hexagonal BaPr3Cu4 in P-6m2, no. 187 / r²SCAN+rVV10 / volume per atom 27.5 Å³/atom
tetragonal Bi2ZrTiO7 in P4_1, no. 76 / HSEsol / volume per atom 13.4 Å³/atom
Cu3Sn2Si3P6 in I-43m / r2SCAN meta-GGA / volume per atom 18.0 Å³/atom
trigonal K2Ba3Ta2W2O15 in P-3m1, no. 164 / r2SCAN meta-GGA / volume per atom 13.6 Å³/atom
orthorhombic Ni2CrMoO8 in Amm2, no. 38 / r2SCAN meta-GGA / volume per atom 11.9 Å³/atom
tetragonal HfMoSi in P4/nmm, no. 129 / r2SCAN meta-GGA / volume per atom 16.7 Å³/atom
C15 TiFe2 / r2SCAN meta-GGA / volume per atom 13.2 Å³/atom [experiment: TiFe2 (P63/mmc): volume = 12.89 Å³/atom (diffraction)]
orthorhombic CuBe2Al4 in Cmcm, no. 63 / r2SCAN meta-GGA / volume per atom 13.1 Å³/atom
orthorhombic SnS in Ama2, no. 40 / HSE06+D3 / volume per atom 22.7 Å³/atom [experiment: SnS (Pnma): volume = 24.19 Å³/atom (diffraction)]
tetragonal Pd3Pt2GaI2 in I-4m2, no. 119 / r2SCAN meta-GGA / volume per atom 21.0 Å³/atom
monoclinic ordered Cs2Si2Te1.5Se3.5 in Cc, no. 9 / r²SCAN+rVV10 / volume per atom 36.4 Å³/atom
orthorhombic Er2HfSeS4 in Pnma, no. 62 / r2SCAN meta-GGA / volume per atom 20.4 Å³/atom
orthorhombic PtVO4 in Cmmm, no. 65 / r²SCAN+U / volume per atom 10.4 Å³/atom
CaIn3F8 in Pm-3m / r²SCAN+rVV10 / volume per atom 14.1 Å³/atom
tetragonal TlBO2 in P4_1, no. 76 / r2SCAN meta-GGA / volume per atom 16.2 Å³/atom [experiment: volume = 15.91 Å³/atom (diffraction)]
tetragonal ZnBeS2 in I-42d, no. 122 / r2SCAN meta-GGA / volume per atom 16.8 Å³/atom